Simulation summary

[PET-OMat-S (machine-learned potential)] Rh3SiY2 (space group P63/mmc, #194) (remark: without LO-TO splitting): highest-frequency Γ mode without LO–TO splitting = 316 cm-1
[GW (G₀W₀@r2SCAN)] Li2BaGeO4 (space group I-42m), (100) surface, 8.1 Å film: computed band gap = 5.49 eV
[r²SCAN] CdMg6S8Zn (space group P4/mmm, #123), neutral Mg vacancy (site 2 of 3), relative to the pure elements, supercell of 32 atoms: formation energy = 5.60 eV
[r²SCAN] P3V5 (space group P63/mcm, #193), Te-for-P substitution, site fraction 1/12: density of states within about 0.4 eV of the Fermi energy = 0.852 states/eV per atom
[r²SCAN] TiMoSi (space group Pnma), (001) surface, 16.1 Å film: density of states within about 0.2 eV of the Fermi energy = 0.590 states/eV per atom
[PBEsol] C3GeSi4 (space group Pmn21, #31): density of states within about 0.4 eV of the Fermi energy = 0.133 states/eV per atom
[r²SCAN] Ta2Fe3Sn (space group P63/mmc), neutral Sn vacancy, 36-atom cell: mean outward relaxation of the nearest neighbours around the defect = -0.193 Å, maximum host-atom displacement = 0.200 Å
[mBEEF] Cu2S3Si (space group Cmc21, #36): computed smallest direct gap = 1.950 eV [expt.: Cu2S3Si (Cc): band gap = 2.56 eV (powder)]
[PBEsol] Au3Cu (space group Pm-3m), Be substituting for Au, 1 in 24: density of states within about 0.4 eV of the Fermi energy = 0.310 states/eV per atom
[N12] YScO3 (space group Pnma), Cr substituting for Sc, 1 in 8 (remark: doubtful: it includes the strain energy of another functional's geometry): substitution energy E_sub = 3.90 eV
[r²SCAN] Cu3In2Pd3 (space group Pmmm, #47): density of states within about 0.4 eV of the Fermi energy = 0.308 states/eV per atom
[PBEsol] CoGaRuV (space group F-43m, #216), (110)-oriented surface, 4.1 Å thin film: density of states within about 0.2 eV of the Fermi energy = 0.698 states/eV per atom, largest on-site spin moment = 0.000 Bohr magnetons
[LDA] Pb4SSe4Sn (space group I4/m, #87) (remark: doubtful: the gap is so narrow that the bands may be crossed or inverted): computed smallest direct gap = 0.056 eV
[PBEsol] AgCoCu4 (space group P4mm, #99), (110)-oriented surface, 3.7 Å thin film (remark: doubtful): spin polarization near EF = -49.96 %
[PET-OMAD-S (machine-learned potential)] Mo2C (dimolybdenum carbide) (space group P-31m, #162): enthalpy of formation = -0.20 eV/atom [expt.: Mo2C (β, hexagonal, P63/mmc): formation enthalpy = -46 kJ/mol (298 K)]
[r2SCAN+D3(BJ)-ATM] CaSiN2 (calcium silicon nitride) (space group I-42d, #122), Bi-for-Si substitution, site fraction 1/16: total spin moment per cell = 1 Bohr magnetons, largest on-site spin moment = 0.147 Bohr magnetons
[PBEsol] In2LaYZn2 (space group P-3m1, #164), (11-20)-oriented surface, 4.6 Å thin film: γ_surf = 1.18 J/m2
[HSE06] BaMnP2S8 (space group P-3, #147), (10-10)-oriented surface, 10.0 Å thin film (remark: doubtful: it includes the strain energy of another functional's geometry): γ_surf = 0.28 J/m2
[MACE-MPA-0 (machine-learned potential)] AlCu4 (space group P-3m1, #164), (10-11)-oriented surface, 9.0 Å thin film: γ_surf = 1.21 J/m2
[r²SCAN] GaMg2PtSr (space group I4mm, #107), (100)-oriented surface, 4.4 Å thin film: mean NN distance = 2.606 Å, z_max − z_min of the slab's atomic positions = 3.094 Å, minimum nearest-neighbour distance = 2.414 Å
[r²SCAN] BiIn2S (space group Fddd, #70): density of states within about 0.4 eV of the Fermi energy = 0.290 states/eV per atom
[r2SCAN+SOC] Mg2Rh (space group I4/mcm, #140), Cd-for-Mg substitution, site fraction 1/16: substitution energy E_sub = 0.27 eV
[mBEEF] K2PtSb2 (space group Cmcm, #63), (100)-oriented surface, 13.8 Å thin film: ionization potential = 3.07 eV
[TM] La3Cu4Al2In2 (space group Fmm2): density of states within about 0.4 eV of the Fermi energy = 0.471 states/eV per atom